DFT results

When Ge4Se3Te (P4mm) is calculated with rev-vdW-DF2 (remark: without LO-TO splitting), the ω_max(Γ) is 195 cm^-1.

When Hg2SSe (P3m1) ((0001) in-plane biaxial strain of -3%) is calculated with WC, the strain energy Es is 12.06 meV atom⁻¹ and the average in-plane stress (tensile positive) is -2.292 GPa.

When cadmium sulphide (P63/mmc) (P = 3 GPa) is calculated with revPBE (remark: doubtful: it includes the strain energy of another functional's geometry), the enthalpy relative to the wurtzite phase is 114.1 meV atom⁻¹.

When TaPbO3Se (Amm2) (using the PbRuO3Se cell parameters) is calculated with PBE, the theoretical band-gap energy is 0.00 eV.

When Pt4Ge3 (C2/m) is calculated with PBEsol, the theoretical band-gap energy is 0.00 eV.

When BiSb3Se4Te2 (Pm) is calculated with MACE-MPA-0+D3(BJ) (machine-learned potential), the volume is 28.5 A^3/atom.

When Sb3O7F (Cmmm) ((010) in-plane biaxial strain of +1%) is calculated with PET-OMat-S (machine-learned potential), the volume is 12.6 A^3/atom.

When cubic BTO (Pm-3m) ((001) in-plane biaxial strain of -4.5%) is calculated with rigid-ion Morse (force field), the strain energy Es is 39.75 meV atom⁻¹ and the average in-plane stress (tensile positive) is -11.92 GPa.

When V2Ti2Si3Ge (Pm) (uniaxially strained by +2.4% along [100]) is calculated with rSCAN, the electronic DOS in a window of about ±0.2 eV centered on the Fermi energy is 0.643 states/eV per atom.

We ran LDA on RhIn3 (P42/mnm) and found that its volume is 21.2 A^3/atom.

We ran LDA on WMoSe4 (P-6m2) and found that its theoretical band-gap energy is 0.77 eV. Experiment gives Mo0.5W0.5Se2 (monolayer, P63/mmc) an optical gap of 1.63 eV (monolayer, 12 K, photoluminescence).

We ran PBEsol on Ti2SiGe (Pmmm) (uniaxially strained by -2% along [001]) and found that its a-axis length is 3.652 angstrom, its unit cell dimension b is 3.782 angstrom, its c lattice constant is 4.275 angstrom, its theoretical density is 5.526 g cm⁻³, its mean NN distance is 2.628 angstrom and its shortest Ge–X distance (X in the first shell) is 2.628 angstrom.

When VCuNa2F6 (P21/c) is calculated with r2SCAN, the magnetic moment per atom is 0.20 μB per atom.

When WNi (P4/mmm) (-1.6% biaxial strain in the (001) plane) is calculated with LDA, the volume is 12.5 A^3/atom.

When orthorhombic indium monosulfide (initial symmetry Pnnm) is calculated with r2SCAN (remark: doubtful: it relaxed to a cell whose proportions differ from the given one's by over 8%), the formation enthalpy is -0.72 eV atom⁻¹. Measurements on it find a formation enthalpy of -33.6 kcal/mol (298 K, combustion calorimetry).

We ran MACE-MPA-0 (machine-learned potential) on InGaAlP3 (P3m1) (remark: without LO-TO splitting) and found that its ω_max(Γ) is 423 cm^-1.

We ran PBE0 on a nanosheet of Ga6Te3Se2S (uniaxial strain of +1.5% parallel to the shortest primitive vector) (remark: doubtful) and found that its electron affinity χ is 3.94 eV.

We ran HSEsol on Mo4Se7Te (Pm) (+4.5% biaxial strain in the (001) plane, other dimensions held) and found that its theoretical smallest direct gap is 1.300 eV.

When BaSrTi2O6 (P4mm) (+2.4% uniaxial strain along [100]) is calculated with PBE, the theoretical band-gap energy is 1.84 eV. In experiments on Ba0.5Sr0.5TiO3 (alloy, Pm-3m), the optical gap is 3.05 eV (film, spin-coated at 5500 rpm on Si(100), annealed 850 C, reflectance Tauc plot).

We ran PET-MAD-S 1.6 (machine-learned potential) on Pb2InNbO6 (P4/mmm) (remark: without LO-TO splitting) and found that its ω_max(Γ) is 760 cm^-1.

We ran LDA on Al3NAsSb (P3m1) (remark: without LO-TO splitting) and found that its ω_max(Γ) is 671 cm^-1.

When lead bromide iodide (P4/nmm) is calculated with LDA, the theoretical smallest direct gap is 1.667 eV.

When Mn2SeTe (R3m) is calculated with TPSS (remark: not the ground state), the magnetic moment per atom is 2.49 μB per atom.

When pyrite platinum diphosphide is calculated with PBEsol, the volume is 15.4 A^3/atom. Measurements on it find a volume of 15.40 Å³/atom (diffraction).